Simulation summary

NdIr₂P₂ [P4/nmm] | r²SCAN | phonon-limited resistivity at 300 K along the best direction in r2SCAN: 27.62 μΩ cm
MgZn3Se4 [I-42m] | HSE | lattice thermal conductivity in its best direction at 300 K by the Boltzmann equation in HSE06: 12.99 W/(m K)
CuCd4Se5 [I-4] | r²SCAN | volume: 26.9 Å³/atom
PbSnTe₂ [P4/mmm] | HSE | calculated least direct gap: 0.28 eV
WCrB₂ [Amm2] | r²SCAN | density: 11.21 g/cm³ | energy above competing phases: 2 meV/atom | cohesive energy: 6.36 eV/atom | states at Fermi level: 0.52 per eV per atom
NaAlSe₂ [I4/mcm] | B3LYP | electronic permittivity: 4.72 | lowest optical vibration at Γ: -28 cm⁻¹ | highest vibration at Γ, with the longitudinal shift: 405 cm⁻¹
YNbN2 [P63/mmc], temperature: 300 | HSE | lattice thermal conductivity in its best direction at 300 K by the Boltzmann equation in HSE06: 109.71 W/(m K) | mean lattice thermal conductivity with one isotope of each element at 300 K by the Boltzmann equation in HSE06: 94.61 W/(m K) | share of the heat-carrying phonons' scattering that is by four-phonon collisions at 300 K by the Boltzmann equation in HSE06: 9.3 % | free path beyond which half of the heat is carried at 300 K by the Boltzmann equation in HSE06: 171.2 nm | lattice thermal conductivity along a at 300 K by the Boltzmann equation in HSE06: 109.71 W/(m K) | lattice thermal conductivity along b at 300 K by the Boltzmann equation in HSE06: 109.71 W/(m K)
Ag6InF12 [R-3] | HSE | calculated least direct gap: 0.34 eV
HgIn₄As₄Se [R3m] | HSE06 with spin-orbit coupling where it matters, at 300 K | density-of-states mass of the electrons in HSE06: 0.03 mₑ
Fe₂Ni₉Sb [P-3m1], (0001) surface | r²SCAN | surface energy: 1.57 J/m2
YCuTe2 [P3m1], temperature: 300 | r²SCAN+rVV10 | lattice thermal conductivity along c at 300 K by the Boltzmann equation in r2SCAN: 3.33 W/(m K)
Sc₂S₃ [Fddd] | r²SCAN+rVV10 | density: 2.94 g/cm³ | cohesive energy: 5.75 eV/atom [experimental value: density 2.91 g/cm³ (orthorhombic, 298 K), cohesive energy 5.71 eV per atom (heats of formation)]
GaCrTeO6 [P42nm], gap: HSE06, wavelength: 589, thickness: 500 | r²SCAN+U with independent particles and HSE06's gap, at long wavelengths | long-wave refractive index by independent particles: 2.02 | long-wave birefringence by independent particles: 0.122
ordered Hg₀.₅Cd₀.₅S [Pna2₁] | r²SCAN's bands fitted to HSE06's (with spin-orbit coupling) | band gap of the bands used, in HSE06 with spin-orbit coupling: 1.29 eV
Ta₃C₂ [R-3m] | r²SCAN | formation energy: -0.71 eV/atom
ordered Hf₀.₅Zr₀.₅C [P4/mmm] | r²SCAN | plasma energy in r2SCAN: 3.30 eV | resistivity at 300 K of a square wire 8 nm wide in r2SCAN: 39.7 μΩ cm | phonon-limited resistivity at 77 K by Ziman's formula in r2SCAN: 1.01 μΩ cm | Drude lifetime of the electrons at 300 K in r2SCAN: 27.3 fs | rise of the phonon-limited resistivity with temperature at 300 K in r2SCAN: 0.508 % per K | ratio of the highest to the lowest resistivity by direction: 1.07
TiNb₂C₃ [C2/m] | r²SCAN+rVV10 | magnetic moment: 0.00 μB/atom
BaPdAs [P-6m2] | r²SCAN | highest vibration at Γ, without the longitudinal shift: 199 cm⁻¹ | lowest optical vibration: 85 cm⁻¹ | frequency of Ba in step with its own copies: 74.7 cm⁻¹
Fe₂Ni₃ [C2/m] | r²SCAN | density: 8.62 g/cm³ | energy above competing phases: 41 meV/atom | cohesive energy: 4.73 eV/atom | states at Fermi level: 0.66 per eV per atom
PrAg₂Si₂ [I4/mmm], (110) surface | r²SCAN | work function: 3.89 eV
Ca₂Nb₂O₇ [Fd-3m], (110) surface | r²SCAN | surface energy: 1.43 J/m2
VMo₅B₄ [P4/m] | isotropic Eliashberg theory in r²SCAN | superconducting temperature by isotropic Eliashberg theory in r2SCAN, with any correction for spin-orbit coupling: 3.6 K
Zr5Sn4 [P63/mcm] | r²SCAN+rVV10, for the best-conducting or the mean polarisation (remark: above a zero of ε1 at 1.38 eV that is too damped to count) | energy of the lowest plasmon for the best-conducting or the mean polarisation: 16.25 eV
Ti₂Pd₃ [Cmcm] | r²SCAN | volume: 15.4 Å³/atom [experimental value: volume 15.33 Å³/atom (diffraction)]
K₂PaF₇ [C2/c] | HSE06, on the structure from r²SCAN | electronic permittivity in HSE06: 2.27
Cs₄HfO₄ [P2₁/c] | G0W0 with the Bethe-Salpeter equation (from r²SCAN) | energy of the lowest direct exciton by G0W0 and the Bethe-Salpeter equation: 4.42 eV | calculated binding energy of the exciton that the optical gap counts: 0.62 eV
TmZnSn₂ [P4/nmm], compare: mixture | GGA-PBEsol (remark: 4f levels left out) | band gap in PBEsol: 0.00 eV
K₃YF₆ [P2₁/c] | r²SCAN0 | volume: 18.3 Å³/atom
Zn₄O₃S [I-42m] | r²SCAN with the gap of HSE06, with independent particles | highest principal refractive index at 1310 nm: 2.14
Rb₂TiTeO₆ [Fm-3m] | HSE | calculated least direct gap: 2.72 eV
CuIn₂AsTe₂ [I-4m2] | r²SCANh | magnetic moment: 0.00 μB/atom
ZnGeAsP [I2₁2₁2₁] | Boltzmann equation in r²SCAN | share of the lattice thermal conductivity that is tunnelling between modes at 300 K by the Boltzmann equation in r2SCAN: 0.00 % | ratio of the lattice thermal conductivity in r2SCAN at 300 K in the best direction to that in the worst: 1.05 | lattice thermal conductivity in r2SCAN at 300 K in the worst direction: 22.28 W/(m K) | mean width of the phonons, as a share of their frequency, in r2SCAN at 300 K: 0.7 % | mean lattice thermal conductivity at 300 K by the Boltzmann equation in r2SCAN: 22.66 W/(m K)